DFT results

Within DFT-PBEsol, TaSi2 [Cmcm] is found to have a cell volume per atom of 15 Å^3/atom. In experiments on TaSi2 (P6422), the volume is 14.47 Å³/atom (diffraction).